formula, symmetry, observed, method, volume [Å³/atom]
wurtzite BeO, #186, volume 6.90 Å³/atom (diffraction), DFT (r2SCAN), 7
Sc2RhN, #107, -, DFT (r2SCAN), 14
Li3Rh, #225, -, DFT (r2SCAN), 13
Rh6VO4(PO4)5, #5, -, DFT (r2SCAN), 12
Pb2OF2, #137, volume 19.02 Å³/atom (diffraction), hybrid DFT (HSE06), 20
MnV2N3, #63, -, DFT (r2SCAN), 9
HfTa2C2, #71, -, DFT (r2SCAN), 14
TaO, Pm-3m, TaO (Fm-3m): volume 10.50 Å³/atom (diffraction), DFT (r2SCAN), 12